* Rh2PdZn3 in P4/mmm: PET-OMat-S (machine-learned potential) elastic stiffness constant C44 87.73 GPa, νH 0.313, longitudinal sound speed in the polycrystalline material 4.943 km s⁻¹, polycrystalline shear wave velocity 2.578 km s⁻¹, θD from elastic constants 356.3 K
* NbRhIr2 in P4/mmm: SevenNet-l3i5 (machine-learned potential) elastic stiffness constant C44 106.0 GPa, νH 0.360, longitudinal sound speed in the polycrystalline material 5.051 km s⁻¹, polycrystalline shear wave velocity 2.360 km s⁻¹, θD from elastic constants 319.8 K
* ordered Ba0.5Sr0.5AgGa in P-3m1: MACE-MPA-0 (machine-learned potential) elastic stiffness constant C44 19.45 GPa, νH 0.292, longitudinal sound speed in the polycrystalline material 3.040 km s⁻¹, polycrystalline shear wave velocity 1.647 km s⁻¹, θD from elastic constants 179.7 K
* In2AlAs2Sb in P3m1: MACE-MPA-0 (machine-learned potential) elastic stiffness constant C44 17.76 GPa, νH 0.317, hardness (Vickers, empirical estimate) 3.073 GPa, longitudinal sound speed in the polycrystalline material 3.920 km s⁻¹, polycrystalline shear wave velocity 2.030 km s⁻¹, θD from elastic constants 218.7 K
* HfCoP in P-62m: MACE-MPA-0 (machine-learned potential) elastic stiffness constant C44 126.2 GPa, νH 0.313, longitudinal sound speed in the polycrystalline material 5.654 km s⁻¹, polycrystalline shear wave velocity 2.947 km s⁻¹, θD from elastic constants 411.4 K
* YCuIn5 in P4/mmm: PET-OMAD-S (machine-learned potential) elastic stiffness constant C44 15.31 GPa, νH 0.367, longitudinal sound speed in the polycrystalline material 3.368 km s⁻¹, polycrystalline shear wave velocity 1.545 km s⁻¹, θD from elastic constants 183.7 K
* Mg3Sc2O6 in R3m: MACE-MPA-0+D3(BJ) (machine-learned potential) elastic stiffness constant C44 47.96 GPa, νH 0.340, longitudinal sound speed in the polycrystalline material 7.886 km s⁻¹, polycrystalline shear wave velocity 3.883 km s⁻¹, θD from elastic constants 564.0 K
* BaPd2Au in R-3m: PET-OMAD-S (machine-learned potential) elastic stiffness constant C44 6.33 GPa, νH 0.318
* La2ZnPtO6 in R-3: PET-OMat-S (machine-learned potential) elastic stiffness constant C44 50.09 GPa, νH 0.358, longitudinal sound speed in the polycrystalline material 5.071 km s⁻¹, polycrystalline shear wave velocity 2.385 km s⁻¹, θD from elastic constants 341.1 K
* ZrNb3C4 in I4/mmm: SevenNet-l3i5 (machine-learned potential) elastic stiffness constant C44 124.9 GPa, νH 0.251, longitudinal sound speed in the polycrystalline material 8.144 km s⁻¹, polycrystalline shear wave velocity 4.694 km s⁻¹, θD from elastic constants 681.2 K
* ordered In0.5Al1.5NAs in P3m1: PET-MAD-S 1.6 (machine-learned potential) elastic stiffness constant C44 40.11 GPa, νH 0.299, longitudinal sound speed in the polycrystalline material 5.962 km s⁻¹, polycrystalline shear wave velocity 3.190 km s⁻¹, θD from elastic constants 409.4 K
* scheelite-type yttrium vanadate in I41/a: PET-OMAD-S (machine-learned potential) elastic stiffness constant C44 61.51 GPa, highest Γ-point phonon frequency of the simulation cell 818.4 cm-1, νH 0.317, longitudinal sound speed in the polycrystalline material 6.933 km s⁻¹, polycrystalline shear wave velocity 3.589 km s⁻¹, θD from elastic constants 528.5 K; vs experiment: YVO4 (I41/amd): Poisson's ratio = 0.33 (single crystal, Nd-doped)
* aluminium diboride (AlB2) in P6/mmm: PET-OMAD-S (machine-learned potential) elastic stiffness constant C44 26.81 GPa, νH 0.262, longitudinal sound speed in the polycrystalline material 10.11 km s⁻¹, polycrystalline shear wave velocity 5.740 km s⁻¹, θD from elastic constants 932.6 K
* Zr2SnN in P63/mmc: MACE-MPA-0 (machine-learned potential) elastic stiffness constant C44 88.59 GPa, νH 0.297, longitudinal sound speed in the polycrystalline material 5.978 km s⁻¹, polycrystalline shear wave velocity 3.213 km s⁻¹, θD from elastic constants 412.2 K
* TlGa4AlSb6 in P3m1: PET-OMAD-S (machine-learned potential) elastic stiffness constant C44 20.53 GPa, νH 0.285, longitudinal sound speed in the polycrystalline material 3.648 km s⁻¹, polycrystalline shear wave velocity 1.999 km s⁻¹, θD from elastic constants 213.8 K
* Zr2GaC in R-3m: PET-MAD-S 1.6 (machine-learned potential) elastic stiffness constant C44 68.14 GPa, νH 0.234, longitudinal sound speed in the polycrystalline material 6.060 km s⁻¹, polycrystalline shear wave velocity 3.573 km s⁻¹, θD from elastic constants 458.1 K
* TiRu2Ge in P4/mmm: PET-OMAD-S (machine-learned potential) elastic stiffness constant C44 106.2 GPa, νH 0.275, longitudinal sound speed in the polycrystalline material 6.196 km s⁻¹, polycrystalline shear wave velocity 3.450 km s⁻¹, θD from elastic constants 479.4 K; vs experiment: TiRu2Ge (Fm-3m): Debye temperature = 487 K (polycrystal, calorimetric, low-temperature heat capacity)
* KSc2FeO6 in R-3: r2SCAN meta-GGA elastic stiffness constant C44 45.38 GPa, largest on-site spin moment 2.380 μ_B, νH 0.278, longitudinal sound speed in the polycrystalline material 7.101 km s⁻¹, polycrystalline shear wave velocity 3.937 km s⁻¹, θD from elastic constants 558.0 K
* Cd3HgS2Te2 in R3m: PET-OMAD-S (machine-learned potential) elastic stiffness constant C44 12.98 GPa, νH 0.359, longitudinal sound speed in the polycrystalline material 3.350 km s⁻¹, polycrystalline shear wave velocity 1.572 km s⁻¹, θD from elastic constants 170.9 K
* Ga9NAs8 in P31m: PET-MAD-S 1.6+D3(BJ) (machine-learned potential) elastic stiffness constant C44 40.17 GPa, νH 0.244, hardness (Vickers, empirical estimate) 6.804 GPa, longitudinal sound speed in the polycrystalline material 4.929 km s⁻¹, polycrystalline shear wave velocity 2.869 km s⁻¹, θD from elastic constants 344.0 K
* CaScCu2Si2 in P-3m1: SevenNet-0 (machine-learned potential) elastic stiffness constant C44 26.68 GPa, νH 0.304, longitudinal sound speed in the polycrystalline material 5.326 km s⁻¹, polycrystalline shear wave velocity 2.826 km s⁻¹, θD from elastic constants 361.6 K
* Pb2GeS2Se in I4/mmm: PET-MAD-S 1.6 (machine-learned potential) elastic stiffness constant C44 12.19 GPa, νH 0.299, longitudinal sound speed in the polycrystalline material 3.632 km s⁻¹, polycrystalline shear wave velocity 1.944 km s⁻¹, θD from elastic constants 219.7 K
* RbLiSe in P-6m2: PET-OMat-S+D3(BJ) (machine-learned potential) elastic stiffness constant C44 13.28 GPa, νH 0.230, longitudinal sound speed in the polycrystalline material 3.584 km s⁻¹, polycrystalline shear wave velocity 2.124 km s⁻¹, θD from elastic constants 233.1 K
* HfSnSi2O8 in I-4m2: PET-OMat-S (machine-learned potential) elastic stiffness constant C44 91.38 GPa, νH 0.295, longitudinal sound speed in the polycrystalline material 7.319 km s⁻¹, polycrystalline shear wave velocity 3.943 km s⁻¹, θD from elastic constants 589.1 K
* Ti2MoPt in Fm-3m: DFT (PBEsol) elastic stiffness constant C44 82.21 GPa, νH 0.302, longitudinal sound speed in the polycrystalline material 5.646 km s⁻¹, polycrystalline shear wave velocity 3.007 km s⁻¹, θD from elastic constants 405.9 K
* LaYPd2 in Fm-3m: DFT (PBEsol) elastic stiffness constant C44 19.33 GPa, ħω_p (directional average) 5.426 eV, direction-averaged ρλ 10.06 10⁻¹⁶ Ω m², νH 0.382, longitudinal sound speed in the polycrystalline material 3.780 km s⁻¹, polycrystalline shear wave velocity 1.652 km s⁻¹
* Sc5Ni3 in P4/mmm: PET-OMat-S (machine-learned potential) elastic stiffness constant C44 36.18 GPa, νH 0.311, longitudinal sound speed in the polycrystalline material 5.058 km s⁻¹, polycrystalline shear wave velocity 2.650 km s⁻¹, θD from elastic constants 334.3 K
* ScCuSeTe in R-3m: MACE-MPA-0 (machine-learned potential) elastic stiffness constant C44 8.20 GPa, νH 0.280, longitudinal sound speed in the polycrystalline material 3.048 km s⁻¹, polycrystalline shear wave velocity 1.686 km s⁻¹, θD from elastic constants 191.3 K
* ZnYScAl in F-43m: DFT (PBEsol) elastic stiffness constant C44 71.57 GPa, ħω_p (directional average) 3.212 eV, direction-averaged ρλ 18.21 10⁻¹⁶ Ω m², νH 0.253, longitudinal sound speed in the polycrystalline material 5.352 km s⁻¹, polycrystalline shear wave velocity 3.077 km s⁻¹
* YNiSi in P-6m2: SevenNet-l3i5 (machine-learned potential) (remark: doubtful: it relaxed to a cell whose proportions differ from the given one's by over 8%) elastic stiffness constant C44 46.48 GPa, νH 0.344, longitudinal sound speed in the polycrystalline material 5.235 km s⁻¹, polycrystalline shear wave velocity 2.555 km s⁻¹, θD from elastic constants 325.1 K
* CuTlSe2 in I-42d: r2SCAN meta-GGA elastic stiffness constant C44 28.27 GPa, highest Γ-point phonon frequency of the simulation cell 190.8 cm-1, νH 0.317, longitudinal sound speed in the polycrystalline material 3.252 km s⁻¹, polycrystalline shear wave velocity 1.682 km s⁻¹, θD from elastic constants 190.0 K
* ordered Ba0.5Ca0.5AgAs in P-3m1: PET-MAD-S 1.6 (machine-learned potential) elastic stiffness constant C44 28.28 GPa, νH 0.261, longitudinal sound speed in the polycrystalline material 3.963 km s⁻¹, polycrystalline shear wave velocity 2.255 km s⁻¹, θD from elastic constants 255.6 K